1. SnGeSiO6 (P2): WC calculated E_g^dir 2.751 eV
2. CuAu-ordered Ga2SbAs (P-4m2), +1% biaxial strain in the (001) plane: RPBE+SOC strain-induced change in total energy 1.408 meV atom⁻¹, average in-plane stress (σ_xx + σ_yy)/2 (tensile > 0) 0.794 GPa
3. AlO3Sc (No. 15): r2SCAN meta-GGA conduction-band effective mass 2.59 m_e
4. ClMg2Sb (No. 156): DFT-LDA calculated energy band gap 0.75 eV
5. K4P2Zn (No. 166), -0.5% (0001) biaxial strain: CHGNet 0.3.0 (machine-learned potential) atomic volume 33.6 Å³/atom [measured: unstrained K4P2Zn (R-3m): volume = 34.53 Å³/atom (diffraction)]
6. MnN2Sn (No. 12), +2.4% (010) biaxial strain: MACE-MPA-0 (machine-learned potential) atomic volume 12.3 Å³/atom
7. PtSi4Ti3 (No. 6), uniaxially strained by +1% along [010]: DFT (PBE) distance from Si to its farthest first-shell neighbor 2.817 angstrom, mean transverse strain ε_trans -0.392 %
8. As2Hf2S (No. 164): PET-OMAD-S+D3(BJ) (machine-learned potential) (remark: doubtful: it relaxed to a cell whose proportions differ from the given one's by over 8%) lowest optical-branch frequency at the BZ center (negative for an imaginary mode) 49.70 cm⁻¹